First-principles data

Compound  Symmetry  System  measured  Functional  Remark  Result
AgSbTe2  C2/m  (010) surface, 4.3 Å film  -  HSE06 hybrid DFT  doubtful: it includes the strain energy of another functional's geometry  surface formation energy 0.13 J m⁻²
inverse trirutile WV₂O₆  -  vanadium-site Mn (Mn_{V}), 1 out of 8  -  r2SCAN meta-GGA  -  D(E) averaged from about 0.4 eV below to about 0.4 eV above EF 0.331 states/eV per atom; DOS spin polarization near EF 99.08 %; net spin magnetic moment per cell 18 Bohr magnetons; largest single-site spin moment (m_max) 3.898 Bohr magnetons
HfTe₃  P2₁/m, #11  Hf-site Ti (Ti_{Hf}), 1 out of 8  -  r2SCAN meta-GGA  -  D(E) averaged from about 0.4 eV below to about 0.4 eV above EF 0.292 states/eV per atom
In₃Ga₃SSe₅  Cm, #8  -  -  r2SCAN+rVV10  -  V/N 26.6 Å^3/atom
LiNbO₂  P6₃/mmc, #194  Nb-site Mg (Mg_{Nb}), 1 out of 8  -  mBEEF  doubtful: it includes the strain energy of another functional's geometry  energy of substitution 1.69 eV
Cu₂ZnGeS₂Te₂  Fmm2, #42  neutral Zn on the Ge site (Zn_{Ge}), supercell of 32 atoms  -  r2SCAN meta-GGA  -  D(E) averaged from about 0.4 eV below to about 0.4 eV above EF 0.266 states/eV per atom
Sc₄RuRh₂Sn  R3̄m, #166  Sn-site Bi (Bi_{Sn}), 1 out of 4  -  r2SCAN meta-GGA  -  D(E) averaged from about 0.4 eV below to about 0.4 eV above EF 0.459 states/eV per atom
Zr₂Ti₂CrN₅  R3m, #160  -  -  r2SCAN meta-GGA  -  D(E) averaged from about 0.4 eV below to about 0.4 eV above EF 0.332 states/eV per atom; DOS spin polarization near EF -7.31 %; largest single-site spin moment (m_max) 2.417 Bohr magnetons
CrAlSe₃  P2₁/m, #11  two-dimensional structure, 2-layer stack  -  DFT-LDA  -  magnetic moment 0.60 μB/atom
Sc₄ZrZn  P4/mmm, #123  -  -  r2SCAN meta-GGA  -  ΔHf -0.12 eV per atom
LaRhP  I4₁md, #109  (110) surface plane, slab thickness = 5.8 Å  -  r2SCAN+SOC  -  WF 3.27 eV
Ga₂AlSb₃  Cm, #8  neutral Sb monovacancy (V_{Sb}) (next to 2 Al and 2 Ga), supercell of 36 atoms  -  AM05  -  calculated energy gap between occupied and unoccupied states 0.000 eV
CrCo₃  -  (0001) surface slab, approx. thickness 8 Å, Ni instead of the outermost Co  -  DFT (PBEsol)  doubtful  WF 5.24 eV
ScPtSn  F-43m  -  ScPtSn (P-62c): volume = 19.13 Å³/atom (diffraction)  BEEF-vdW  -  V/N 22.4 Å^3/atom
MoP2  Cmc21  Br substituting for P (4-fold site), 1 in 24  -  r2SCAN meta-GGA  -  energy of substitution 2.33 eV
TaNi  P4/nmm, #129  -  -  r2SCAN meta-GGA  -  ΔHf -0.24 eV per atom
Zr₂TiSnS₈  P2/m, #10  S-site Te (Te_{S}) (site 2 of 4), 1 out of 16  -  HSE06+D3(BJ)  doubtful: it includes the strain energy of another functional's geometry  energy of substitution 1.49 eV
Au₅CuBi  P4/mmm, #123  -  -  r2SCAN meta-GGA  -  cell parameter a 3.968 angstrom; lattice parameter c 8.699 angstrom
InFeGa  Cmcm  -  -  r2SCAN meta-GGA  -  D(E) averaged from about 0.4 eV below to about 0.4 eV above EF 0.619 states/eV per atom; DOS spin polarization near EF -30.53 %; largest single-site spin moment (m_max) 2.133 Bohr magnetons
TiAlV2C4  C2/m  (010) surface, 4.4 Å film  -  HSEsol  doubtful: the cells may differ in a second way, such as a distortion that only some of them made, so their differences needn't come from the stated change  WF 4.68 eV
ScFe₄Si₂  P4₂/mnm, #136  (001) surface plane, slab thickness = 9.3 Å  -  DFT (PBEsol)  -  magnetic moment 0.80 μB/atom
Nb₈Pd  Fmmm, #69  -  -  HSE06 hybrid DFT  -  calculated energy gap 0.00 eV
ScHfCuGa  F4̄3m, #216  (110) surface plane, slab thickness = 4.6 Å  -  r2SCAN meta-GGA  -  nearest-neighbor distance averaged over all atoms 2.676 angstrom; height difference between the highest and lowest nuclei in the film 2.953 angstrom; min. internuclear distance 2.624 angstrom
Co₃Pt₂Al  P4/mmm, #123  -  -  DFT (PBEsol)  -  V/N 12.3 Å^3/atom